First-principles data

## face-centered cubic lithium metal, (110) plane strained biaxially by +1.2%
DFT-PBEsol results
near-Fermi-level density of states (DOS, window half-width ≈ 0.2 eV): 0.495 states/eV per atom
average band velocity magnitude at E_F: 7.989 10⁵ m/s
unscreened plasma energy averaged over polarisation directions: 6.621 eV
directionally averaged resistivity–mean free path product: 9.529 10⁻¹⁶ Ω m²
strain energy: 0.288 meV/atom
mean in-plane normal stress in the tension-positive convention: 0.213 GPa
measured: unstrained Li (Im-3m): plasma energy = 6.4 eV (Drude fit to optical data)

## AgCuTi2 (P3m1), keeping the AgCuAl2 lattice
r²SCAN+SOC results
near-Fermi-level density of states (DOS, window half-width ≈ 0.2 eV): 0.733 states/eV per atom
average band velocity magnitude at E_F: 2.050 10⁵ m/s

## D022 vanadium trialuminide, (001) plane strained biaxially by +1%
LAK results
remark: doubtful
near-Fermi-level density of states (DOS, window half-width ≈ 0.2 eV): 0.154 states/eV per atom

## Ga3Ni2 (P-3m1)
DFT (LDA) results
near-Fermi-level density of states (DOS, window half-width ≈ 0.2 eV): 0.269 states/eV per atom

## MoRuCo2 (P4/mmm)
DFT-r2SCAN results
near-Fermi-level density of states (DOS, window half-width ≈ 0.2 eV): 0.688 states/eV per atom
average band velocity magnitude at E_F: 3.713 10⁵ m/s
unscreened plasma energy averaged over polarisation directions: 5.117 eV
unscreened plasma energy in the basal plane: 4.747 eV
ħω_p,c: 5.784 eV
directionally averaged resistivity–mean free path product: 9.375 10⁻¹⁶ Ω m²

## TaNbN (P4/nmm)
RPBE results
near-Fermi-level density of states (DOS, window half-width ≈ 0.2 eV): 0.585 states/eV per atom

## MoC2 (P6/mmm), keeping the MoB2 lattice
DFT-r2SCAN results
near-Fermi-level density of states (DOS, window half-width ≈ 0.2 eV): 0.688 states/eV per atom
average band velocity magnitude at E_F: 6.169 10⁵ m/s

## α-tungsten carbide
DFT-r2SCAN results
near-Fermi-level density of states (DOS, window half-width ≈ 0.2 eV): 0.130 states/eV per atom
unscreened plasma energy averaged over polarisation directions: 3.123 eV
unscreened plasma energy in the basal plane: 3.152 eV
ħω_p,c: 3.065 eV
directionally averaged resistivity–mean free path product: 28.26 10⁻¹⁶ Ω m²
bulk resistivity × MFP, basal plane: 26.69 10⁻¹⁶ Ω m²

## B2 nickel monoaluminide (Pm-3m)
DFT-PBE results
near-Fermi-level density of states (DOS, window half-width ≈ 0.2 eV): 0.432 states/eV per atom
average band velocity magnitude at E_F: 6.806 10⁵ m/s

## VZr2CN2 (I4mm)
DFT-PBE results
near-Fermi-level density of states (DOS, window half-width ≈ 0.2 eV): 0.590 states/eV per atom
spin polarization near the Fermi level: 47.54 %
maximum spin magnetic moment on a single atom: 1.082 Bohr magnetons

## dibarium nitride (Ba2N) (R-3m), strained +2.25% in shear between [11-20] and [0001]
DFT-PBEsol results
near-Fermi-level density of states (DOS, window half-width ≈ 0.2 eV): 0.668 states/eV per atom
average band velocity magnitude at E_F: 2.778 10⁵ m/s
unscreened plasma energy averaged over polarisation directions: 2.235 eV
directionally averaged resistivity–mean free path product: 29.03 10⁻¹⁶ Ω m²
strain energy: 0.026 meV/atom
tangential stress: 0.013 GPa

## ZrTi2NbN4 (P4mm)
DFT-PBE results
near-Fermi-level density of states (DOS, window half-width ≈ 0.2 eV): 0.425 states/eV per atom

## antifluorite magnesium stannide, (001) plane strained biaxially by -1.5%
PBE+SOC results
near-Fermi-level density of states (DOS, window half-width ≈ 0.2 eV): 0.089 states/eV per atom

## Ti3AlB (Pm-3m)
DFT-r2SCAN results
near-Fermi-level density of states (DOS, window half-width ≈ 0.2 eV): 0.554 states/eV per atom
unscreened plasma energy averaged over polarisation directions: 3.392 eV
directionally averaged resistivity–mean free path product: 14.92 10⁻¹⁶ Ω m²

## LaCu2 (P6/mmm)
DFT-PBEsol results
near-Fermi-level density of states (DOS, window half-width ≈ 0.2 eV): 0.606 states/eV per atom
average band velocity magnitude at E_F: 5.452 10⁵ m/s
unscreened plasma energy averaged over polarisation directions: 5.237 eV
unscreened plasma energy in the basal plane: 5.617 eV
ħω_p,c: 4.378 eV
directionally averaged resistivity–mean free path product: 10.99 10⁻¹⁶ Ω m²

## tr3-calcium disilicide
DFT-r2SCAN results
near-Fermi-level density of states (DOS, window half-width ≈ 0.2 eV): 0.189 states/eV per atom
average band velocity magnitude at E_F: 4.024 10⁵ m/s
unscreened plasma energy averaged over polarisation directions: 2.077 eV
unscreened plasma energy in the basal plane: 1.809 eV
ħω_p,c: 2.529 eV
directionally averaged resistivity–mean free path product: 49.76 10⁻¹⁶ Ω m²